DFT results

Al$_2$Ga$_4$NAs$_5$ (space group P3m1)
functional: GGA-PBEsol
cell volume per atom: 20.9 Å3/atom

CsCl-type RbI, (001) plane strained biaxially by -1%
functional: PET-MAD-S 1.6+D3(BJ) (machine-learned potential)
cell volume per atom: 41.2 Å3/atom
measured: unstrained RbI (Fm-3m): volume = 49.21 Å³/atom (diffraction)

Fe$_3$MoSr$_4$O$_{12}$ (space group P4/mmm), +1.5% axial strain in the [100] direction
functional: PET-OMat-S (machine-learned potential)
cell volume per atom: 12.5 Å3/atom

Pd (space group Im-3m)
functional: GGA-PBEsol
cell volume per atom: 14.7 Å3/atom
measured: Pd (Fm-3m): volume = 14.71 Å³/atom (diffraction)